Calculated properties

Crystal	Space group	Functional	Cell volume per atom [A^3/atom]	expt.
LaCr3As3	P21/m	HSE06+D3	19	-
Cs2PbSn	#15	r2SCAN+rVV10	48	-
Gd2FeCrO6 double perovskite	-	r2SCAN+U	11	-
Rh2OS2	#60	r2SCAN+rVV10	14	-
Sr2Ca3O5	Pmmn	r2SCAN meta-GGA	15	-
Al2Nb8V5Te24	#166	r2SCAN+rVV10	27	-
Zn2TiMoN4	#164	r2SCAN meta-GGA	10	-
WSi3	#139	r2SCAN meta-GGA	15	-
NiAu4	#166	r2SCAN meta-GGA	16	-
ZnZrN2	#186	r2SCAN meta-GGA	12	-
FePb2Sb	C2/m	r2SCAN+rVV10	27	-
Ta2Te5	#11	r2SCAN+rVV10	27	-
hexagonal YPO4	P6222	r2SCAN meta-GGA	14	YPO4 (I41/amd): volume 11.94 Å³/atom (diffraction)
Ti7V6N13	#148	r2SCAN meta-GGA	9	-
VMoS4F	#1	r2SCAN+rVV10	18	-
antimony arsenide	#166	r2SCAN meta-GGA	29	-